How well do first-principles methods describe K5Mo4O14F (C2/c)?

Volume
- calculated, r2SCAN meta-GGA: 16.6 Å³/atom
- expt.: 16.63 Å³/atom (293 K, diffraction)